Simulation summary

## tetragonal Pd2 Pt1 W1 (No. 139), +3% biaxial strain in the (001) plane
MACE-MPA-0 (machine-learned potential) results
mean atomic volume: 16 Å3/atom

## trirutile-type magnesium tantalate, -3% biaxial strain in the (001) plane
SCAN+rVV10 results
calculated Eg (direct): 3.645 eV
experiment: unstrained MgTa2O6 (P42/mnm): band gap 4.28 eV (absorption edge in optical transmission)

## monoclinic As6 Mo1 Nb3 (No. 8), at 12 GPa
TASK results
D(E) averaged from about 0.2 eV below to about 0.2 eV above EF: 0.283 states/eV per atom

## rhombohedral Au2 Pd1 Y4 Zn1 (No. 166), +1% uniaxial strain along [11-20]
DFT (PBEsol) results
calculated energy band gap: 0.0 eV

## monoclinic Br1 C3 Cl1 Te3 (No. 14), at 4 GPa
HSE06+D3 results
lattice parameter a: 3.922 Å
unit-cell edge length b: 12.42 Å
cell length c: 14.81 Å
crystal density: 4.990 g cm⁻³
average nearest-neighbor distance ⟨dNN⟩: 1.793 Å
average first-shell bond length around the Cl site: 1.683 Å

## Co2Pd2Fe (I4mm)
DFT (PBEsol) results
mean atomic volume: 12 Å3/atom

## monoclinic Cd2 Hg2 S2 Se3 Zn1 (No. 8), -1% biaxial strain in the (100) plane
PET-OMat-S (machine-learned potential) results
mean atomic volume: 27 Å3/atom

## hexagonal Co2 Ga3 V3 (No. 189)
PET-OMat-S (machine-learned potential) results
C44: 89.05 GPa
Hill-averaged Poisson ratio: 0.299
polycrystalline longitudinal elastic wave velocity vl: 5.931 km s⁻¹
polycrystalline shear wave velocity: 3.174 km s⁻¹
Debye temperature from elastic wave velocities: 445.5 K

## rhombohedral C2 Ca1 F6 O6 S2 (No. 148), -2.4% biaxial strain in the (0001) plane
HSE06+D3(BJ) results
calculated Eg (direct): 8.995 eV

## tetradymite-type Sb2SeTe2
r2SCAN+D4 results
remark: doubtful: it includes the strain energy of another functional's geometry
enthalpy of formation: -0.2 eV per atom

## Ag3BiO4 (Aem2)
DFT (PBEsol) results
crystal density: 8.668 g cm⁻³
average nearest-neighbor distance ⟨dNN⟩: 2.122 Å
lattice parameter a: 6.961 Å
unit-cell edge length b: 8.853 Å
cell length c: 7.418 Å

## stannite copper cadmium tin selenide (No. 121), -3% uniaxial strain along [100]
HSE06 hybrid DFT results
calculated energy band gap: 0.6 eV
experiment: unstrained Cu2CdSnSe4 (tetragonal, I-42m): band gap 0.89 eV

## ordered SnSe0.5Te0.5, sheet
sX-LDA results
calculated Eg (direct): 0.749 eV

## tetragonal Ba2 Br1 Ga1 O3 (No. 129), at 3 GPa
revPBE0 results
calculated energy band gap: 4.3 eV

## ZrFeGa5 (P4/mmm)
PET-OMat-S (machine-learned potential) results
enthalpy of formation: -0.4 eV per atom

## CrNi3Te4 (R3m), spins 120° spiral
AM05 results
remark: doubtful: it includes the strain energy of another functional's geometry
total energy with respect to the solution started from parallel spins: 17.34 meV per Cr atom